How well do first-principles methods describe chkalovite Na2BeSi2O6?

### Volume
| source | value | notes |
|---|---|---|
| r²SCAN | 11.54 Å³/atom | calculated |
| lab | 11.67 Å³/atom | diffraction |

### Density
| source | value | notes |
|---|---|---|
| r²SCAN | 2.71 g/cm³ | calculated |
| lab | 2.7 g/cm³ | chkalovite, calculated from lattice constants, X-ray cell |
| lab | 2.68 g/cm³ | chkalovite, calculated from cell, X-ray cell |